How well do first-principles methods describe GdMnB4 (Pbam)?

### Volume
| source | value | notes |
|---|---|---|
| r2SCAN | 9.85 Å³/atom | calculated |
| expt. | 9.87 Å³/atom | diffraction |